Ga3Al2N3Sb2 (space group R3m) was studied in r²SCAN+rVV10+SOC, where its E_f equals -0.42 eV atom⁻¹.
Within B1WC, Ga2AlN2P (space group Imm2) (+1.5% biaxial strain in the (100) plane) is found to have a computed min. direct gap of 0.952 eV.
Within hybrid DFT (HSE06), calcium dioxide (space group Immm) (-2.25% biaxial strain in the (100) plane, other dimensions held) is found to have a computed bandgap energy of 4.12 eV.
Al6NP4As (space group P3m1) was studied in DFT-PBEsol, where its second-order elastic constant C33 equals 188.7 GPa, its second-order elastic constant C44 equals 38.14 GPa, its polycrystalline Poisson's ratio ν (Hill average) equals 0.319, its Vickers hardness (empirical model) equals 5.622 GPa, its longitudinal wave velocity of the polycrystalline aggregate equals 7.173 km/s and its vt (polycrystal) equals 3.700 km/s.
Within hybrid DFT (HSE06), Y2ZnNi3 (space group R-3m) is found to have an E_f of -0.33 eV atom⁻¹.
K2TeBr4I2 (space group C2/m) was studied in DFT-PBEsol, where its electron effective mass equals 0.52 m_e.
TaNb2MoP4 (space group P3m1) was studied in DFT-PBEsol, where its E_f equals -0.99 eV atom⁻¹.
Within evGW@r²SCAN, NaAgF6 (space group R-3) (+2% uniaxial strain along [1-100]) is found to have a computed min. direct gap of 6.803 eV.
φ-AgIn2 (space group I4/mcm) was studied in DFT (LDA), where its volume per atom equals 21.0 Å^3/atom. As measured, AgIn2 (I4/mcm) has a volume of 22.17 Å³/atom (diffraction).
WRh2 (space group Immm) was studied in DFT-PBEsol, where its DOS near EF (about ±0.2 eV) equals 0.977 states/eV per atom, its ⟨vF⟩ equals 3.964 10⁵ m/s, its isotropic shear modulus μ (Hill approximation) equals 143.2 GPa, its Hill Young's modulus EH equals 372.9 GPa, its polycrystalline Poisson's ratio ν (Hill average) equals 0.302 and its longitudinal wave velocity of the polycrystalline aggregate equals 5.755 km/s.
Within SevenNet-l3i5 (machine-learned potential), Hg5SSe4 (space group I4/mmm) is found to have a bulk modulus K of 55 GPa.
Within OFR2, Co5Al3 (space group Im-3m) is found to have a volume per atom of 11.1 Å^3/atom.
Within DFT (r2SCAN), In5NAs4 (space group Imm2) is found to have a unit-cell parameter a of 4.153 Å, a unit-cell edge length b of 20.99 Å, a lattice parameter c of 5.819 Å, a D_calc of 5.812 g/cm^3, a mean nearest-neighbour distance of 2.458 Å and an average In nearest-neighbor distance of 2.386 Å.
Within GAM, Co4Pt (space group Immm) is found to have an E_f of -0.02 eV atom⁻¹.
Within rVV10, Cd2N2SeS5 (space group P1) is found to have a computed bandgap energy of 0.00 eV.
Y2PtP (space group Amm2) was studied in vdW-DF2, where its DOS near EF (about ±0.2 eV) equals 0.535 states/eV per atom and its ⟨vF⟩ equals 3.970 10⁵ m/s.